a (111)-oriented W surface [Im$\bar{3}$m] (d$_{slab}$ = 3.6 Å) was studied in PBEsol, where its WF equals 4.32 eV. When it is measured, the work function is 4.6 eV ((111) face, clean substrate before CO adsorption).

Within PBEsol, the (110) surface of W2Mo [Cmme] (6.4 Å film) is found to have a WF of 4.45 eV.

Within PBE, the (110) surface of Li3Au [Fm-3m] (13.2 Å film) is found to have a WF of 3.13 eV.

The (010) surface of Ti3SeS2 [Cm] (6.5 Å film) was studied in PBEsol (remark: doubtful), where its WF equals 3.86 eV.

Within r2SCAN, a (11$\bar{2}$0)-oriented δ′-NbN surface [P6$_{3}$/mmc] (d$_{slab}$ = 7.5 Å) is found to have a WF of 3.89 eV. Measurements on NbN (phase not stated) find a work function of 3.92 eV.

a (100)-oriented WRuO$_{4}$ surface [Cmmm] (d$_{slab}$ = 13.5 Å) was studied in PBEsol, where its WF equals 5.67 eV.

A (110) film of MgAu (approx. thickness 9 Å, Cd instead of the outermost Mg) was studied in PBE, where its WF equals 4.46 eV.

Within r2SCAN, the (11-20) surface of CuCrSe2 [R3m] (3.6 Å film) is found to have a WF of 4.97 eV.

The (100) surface of SrAl4 [I4/mmm] (6.6 Å film) was studied in r2SCAN+D4, where its WF equals 3.92 eV. Experimentally, SrAl4 (body-centred tetragonal, I4/mmm) has a work function of 3.05 eV (film, (001) face, UPS secondary electron cutoff).

a (010)-oriented PtPdGe$_{2}$ surface [Pmc2$_{1}$] (d$_{slab}$ = 12.3 Å) was studied in BLYP, where its WF equals 4.31 eV.

Within PBEsol, the (010) surface of PtGe2 [Pnnm] (6.2 Å film) is found to have a WF of 4.67 eV.

Within HSE06, the (001) surface of SrSi2 [P4132] (6.6 Å film) is found to have a WF of 3.53 eV.

The (110) surface of RuNiAl2 [P4/mmm] (4.2 Å film) was studied in PBE, where its WF equals 4.75 eV.

A sheet of MoPI [P6$_{3}$mc] (3L) was studied in LDA (remark: doubtful), where its WF equals 5.39 eV.

The (001) surface of MoAl12 [Im-3] (7.5 Å film) was studied in PBEsol, where its WF equals 4.12 eV.

The (110) surface of rock-salt TiN [Fm-3m] (10.3 Å film) was studied in LDA, where its WF equals 3.50 eV. Measurements on TiN (Fm-3m) find a work function of 4.7 eV.

Within PBEsol, the (010) surface of Hf2Zr3C2N3 [Immm] (9.1 Å film) is found to have a WF of 2.70 eV.

a (10$\bar{1}$0)-oriented MgPdO$_{2}$ surface [R$\bar{3}$m] (d$_{slab}$ = 5.3 Å) was studied in PBEsol, where its WF equals 5.16 eV.

a (100)-oriented Al$_{4}$BSb$_{5}$ surface [Imm2] (d$_{slab}$ = 6.3 Å) was studied in PBEsol, where its WF equals 4.91 eV.

Within PBE, a (110) film of PtNiZn$_{2}$ (approximately 9 Å in thickness, {101}-oriented in the parent tetragonal frame, palladium in place of the outermost nickel) is found to have a WF of 4.80 eV.

Within PBE, the (100) surface of Co2NiSi6 [I4/mmm] (3.8 Å film) is found to have a WF of 4.71 eV.

a (010)-oriented TiMoP$_{2}$ surface [Imm2] (d$_{slab}$ = 8.2 Å) was studied in r2SCAN, where its WF equals 4.65 eV.

a (010)-oriented ordered Hf$_{0.5}$Ti$_{0.5}$Si$_{2}$ surface [Amm2] (d$_{slab}$ = 5.4 Å) was studied in AM05, where its WF equals 4.22 eV.

a (001)-oriented MnP-type PtGe surface (d$_{slab}$ = 15.2 Å) was studied in optB88-vdW, where its WF equals 4.79 eV.